- Au2HgSiSe4 [Pmn21]: TPSS (remark: doubtful: it includes the strain energy of another functional's geometry) ΔHf -0.12 eV per atom
- La2Zn3Si [Fmmm]: PET-OMAD-S (machine-learned potential) (remark: doubtful: it relaxed to a cell whose proportions differ from the given one's by over 8%) ΔHf -0.47 eV per atom
- CoNiAl2 [P4/mmm]: RPA@PBEsol (remark: doubtful: it includes the strain energy of another functional's geometry) ΔHf -0.53 eV per atom
- PtCu [Pmmn]: PET-OMAD-S (machine-learned potential) ΔHf -0.10 eV per atom
- Ba2Zn2Ge [C2/c]: DFT (r2SCAN) ΔHf -0.31 eV per atom
- Ba4Zn6TlInSn8 [I-42m]: SOGGA (remark: doubtful: it includes the strain energy of another functional's geometry) ΔHf -0.42 eV per atom
- ordered ZrVS₀.₅Se₃.₅ [P3m1]: rev-vdW-DF2 ΔHf -0.93 eV per atom
- CaZrO₃ [Amm2]: vdW-DF ΔHf -3.48 eV per atom; vs lab value: CaZrO3 (Pnma): formation enthalpy = -1776 kJ/mol, or -3.682 eV/atom (powder, 298.15 K, hydrofluoric acid solution calorimetry)